First-principles data

[HSE06 hybrid DFT] CsBaTa₂O₆F (P4/mmm): calculated energy band gap = 4.2 eV
[HSE06 hybrid DFT] TbEr3Br6 (P2/m) (remark: 4f levels left out): calculated energy band gap = 1.2 eV
[an optimally tuned hybrid with spin-orbit coupling] Ir2Si3S3 (R-3): calculated energy band gap = 1.7 eV
[HSE06 hybrid DFT] SrLaInSeS₃ (Pnma): calculated energy band gap = 2.4 eV
[r2SCAN meta-GGA] Ag5F (P-3m1): calculated energy band gap = 0.0 eV
[r²SCAN+rVV10] Na₁₇Li₃H₂(CH₃)₂(CN₂)₈ (P1): calculated energy band gap = 4.1 eV
[HSE06 hybrid DFT] Ga₂Al₄O₉ (P3̄c1): calculated energy band gap = 6.6 eV
[DD-r²SCANH with spin-orbit coupling] GdFeO3-type BaZrS₃: calculated energy band gap = 1.9 eV [lab value: band gap 1.96 eV (orthorhombic perovskite, single crystal, 80 K, photoluminescence)]
[G0W0 with spin-orbit coupling] BaIn2Te4 (I422): calculated energy band gap = 1.7 eV
[r2SCAN meta-GGA] LiCaN (Pnma): calculated energy band gap = 1.9 eV
[HSEsol] Ba₁₅Sc₁₆Ir₄O₄₅ (C2/m): calculated energy band gap = 3.2 eV
[HSE06 hybrid DFT] Li₂SiTe₂Se (Cmc2₁): calculated energy band gap = 2.2 eV
[r2SCAN meta-GGA] TaIr₂Ga₂ (I4/mmm): calculated energy band gap = 0.0 eV
[HSE06 hybrid DFT] BiAlO3 (Pnma): calculated energy band gap = 3.5 eV
[r2SCAN meta-GGA] InAlP₂ (I4̄2d): calculated energy band gap = 2.0 eV [lab value: Al0.5In0.5P (alloy, F-43m): smallest direct gap 2.69 eV (film, 5 K)]
[HSE06 hybrid DFT] BeZnSi₂As₄ (P222₁): calculated energy band gap = 1.6 eV